PtRhAl4 [P4/mmm], +3% uniaxial strain along [100]
functional: DFT-LDA
mean density of states in a window of roughly ±0.2 eV centred on E<sub>F</sub>: 0.420 states/eV per atom

AlIn<sub>2</sub>PAs<sub>2</sub> [P3m1]
functional: r2SCAN meta-GGA
harmonic average of the effective mass of holes over crystal directions: 0.173 mₑ

zircon-type thulium orthovanadate
functional: PBE+U
a-axis length: 7.120 angstrom
unit cell dimension c: 6.303 angstrom
measured: a = 7.014, c = 6.223 Å (tetragonal)

NbTaAg<sub>2</sub>O<sub>6</sub> [R3]
functional: DFT (PBEsol)
average electron effective mass: 0.60 mₑ

Zn<sub>3</sub>Cd<sub>4</sub>BeSe<sub>8</sub> [Pm]
functional: DFT-LDA
calculated E<sub>g</sub>: 0.8 eV

hexagonal diamond Si [P63/mmc], +1% biaxial strain in the (10-10) plane, other dimensions held
functional: spline MEAM (force field)
lowest optical phonon frequency at Γ (imaginary shown as negative): 169.2 cm⁻¹

SnZrHf<sub>2</sub>S<sub>8</sub> [P2/m]
functional: PBE+D3(BJ)
a-axis length: 6.306 angstrom
unit-cell edge length b: 3.624 angstrom
unit cell dimension c: 11.54 angstrom
density ρ: 5.186 g/cm3
average distance from each atom to its closest neighbor: 2.548 angstrom
conventional-cell β: 90.80 degrees

Ni<sub>2</sub>PdPt [C2/m]
functional: DFT (PBEsol)
mean density of states in a window of roughly ±0.2 eV centred on E<sub>F</sub>: 1.481 states/eV per atom
Fermi-surface average of v<sub>F</sub>: 2.600 10⁵ m/s
spin polarisation in the vicinity of the Fermi level: -70.47 %
largest single-site spin moment (m<sub>max</sub>): 0.833 μ_B

corundum-type gallium sesquioxide, (0001) plane strained biaxially by +2%, remaining dimensions unchanged
functional: PET-OMat-S (machine-learned potential)
lowest optical phonon frequency at Γ (imaginary shown as negative): 127.7 cm⁻¹

CuZr [Pm-3m]
functional: r2SCAN meta-GGA
remark: doubtful
magnetic moment per atom: 0.0 μB/atom

bismuth(III) fluoride (BiF<sub>3</sub>) [Pm-3m]
functional: DFT (PBEsol)
K<sub>0</sub>: 69 GPa

tin(IV) oxide (SnO<sub>2</sub>) [P3<sub>2</sub>21]
functional: GLLB-SC
calculated direct band gap: 4.117 eV
measured: SnO2 (P42/mnm): band gap 3.6 eV (n-type)

tetragonal PbTiO3 [P4mm], -1.5% biaxial strain in the (001) plane
functional: PET-OMat-S (machine-learned potential)
remark: doubtful: it relaxed to a cell whose proportions differ from the given one's by over 8%
energy difference ΔE with respect to the unstrained lattice: 3.333 meV/atom
avg. in-plane stress (+ = tension): -2.554 GPa

lithium metagallate (LiGaO<sub>2</sub>) [Pna2<sub>1</sub>]
functional: r2SCAN0
calculated direct band gap: 6.138 eV
measured: band gap 5.6 eV (orthorhombic)

gallium monosulfide (GaS) [P6<sub>3</sub>mc]
functional: optB88-vdW
harmonic average of the effective mass of holes over crystal directions: 0.388 mₑ

B<sub>6</sub>N<sub>5</sub>Sb [R32]
functional: rev-vdW-DF2
formation enthalpy: -0.4 eV atom⁻¹

gold dioxide (AuO<sub>2</sub>) [P4<sub>2</sub>/mnm]
functional: rVV10
average distance from each atom to its closest neighbor: 2.043 angstrom
a-axis length: 4.642 angstrom
unit cell dimension c: 3.458 angstrom
shortest distance between gold and a neighbouring atom: 2.043 angstrom

GST-124 (GeSb<sub>2</sub>Te<sub>4</sub>), freestanding sheet, in the SnSb<sub>2</sub>Te<sub>4</sub> lattice
functional: RPBE
EA: 4.1 eV

CoB [Pnma], -1% uniaxial strain along [100]
functional: DFT (PBEsol)
a-axis length: 5.027 angstrom
unit-cell edge length b: 3.060 angstrom
unit cell dimension c: 3.895 angstrom
density ρ: 7.732 g/cm3
average distance from each atom to its closest neighbor: 1.952 angstrom
min. Co–1NN distance: 2.052 angstrom
measured: CoB (Pnma): a = 5.243, b = 3.037, c = 3.948 Å (diffraction, on the paper's own axes); unstrained CoB (orthorhombic, Pnma): density 7.25 g/cm³

Zr<sub>3</sub>HfO<sub>8</sub> [P-4m2], [001] axis strained uniaxially by -2%
functional: DFT (PBE)
calculated direct band gap: 4.052 eV

SnHf<sub>2</sub>SiO<sub>8</sub> [I-4m2]
functional: PBEsol+U
harmonic average of the effective mass of holes over crystal directions: 3.106 mₑ

AgRbO [I4/mmm], in the CsAgO lattice
functional: DFT (PBEsol)
average electron effective mass: 0.54 mₑ

Si<sub>2</sub>C<sub>3</sub> [I-4m2], [001] axis strained uniaxially by +2.4%
functional: DFT-LDA
harmonic average of the effective mass of holes over crystal directions: 0.538 mₑ
energy difference ΔE with respect to the unstrained lattice: 7.449 meV/atom
stress along the uniaxial loading direction (positive for tension): 11.02 GPa

MnBe<sub>2</sub> [P6<sub>3</sub>/mmc], biaxial ε<sub>∥</sub> = +1.6%, (0001) plane
functional: DFT (PBE)
calculated E<sub>g</sub>: 0.0 eV

HfAl<sub>2</sub>MgO<sub>6</sub> [R32]
functional: HSE06@PBE
calculated E<sub>g</sub>: 5.6 eV

ReK<sub>2</sub>F<sub>4</sub>Cl<sub>2</sub> [P4/mmm]
functional: DFT (PBE)
spin polarisation in the vicinity of the Fermi level: -3.17 %
largest single-site spin moment (m<sub>max</sub>): 2.858 μ_B

Zr<sub>2</sub>Ru<sub>3</sub>N<sub>5</sub> [R-3m]
functional: PET-OMat-S (machine-learned potential)
G<sub>H</sub>: 148.5 GPa
Hill Young's modulus E<sub>H</sub>: 379.8 GPa
second-order elastic constant C<sub>11</sub>: 526.4 GPa
second-order elastic constant C<sub>12</sub>: 196.8 GPa
second-order elastic constant C<sub>13</sub>: 190.6 GPa
second-order elastic constant C<sub>33</sub>: 391.0 GPa

ZnMgTe<sub>2</sub> [P3m1], biaxial ε<sub>∥</sub> = -1.2%, (0001) plane
functional: DFT (PBEsol)
a-axis length: 4.342 angstrom
unit cell dimension c: 22.08 angstrom
density ρ: 4.765 g/cm3
average distance from each atom to its closest neighbor: 2.668 angstrom
min. Mg–1NN distance: 2.728 angstrom
maximum first-shell bond length around magnesium: 2.791 angstrom

Sn<sub>3</sub>Pb<sub>2</sub>BaO<sub>9</sub> [P4/mmm]
functional: DFT (PBE)
calculated E<sub>g</sub>: 1.0 eV

TiZrBa<sub>2</sub>O<sub>6</sub> [P4/mmm], [001] axis strained uniaxially by +2%
functional: PBEsol0
calculated E<sub>g</sub>: 4.0 eV
measured: unstrained TiZrBa2O6 (alloy, Pm-3m): band gap 3.3 eV (diffuse reflectance)

WMo2N3 [C2/m], C2/m order with 50% unlike pairs
functional: PET-MAD-S 1.6 (machine-learned potential)
energy difference ΔE with respect to the C2/m arrangement having 33% dissimilar-atom pairs: 0.512 meV/atom

SnMnAg<sub>2</sub>S<sub>4</sub> [I-42m], biaxial ε<sub>∥</sub> = +2%, (001) plane
functional: MACE-MPA-0 (machine-learned potential)
energy difference ΔE with respect to the unstrained lattice: 2.029 meV/atom
avg. in-plane stress (+ = tension): 0.656 GPa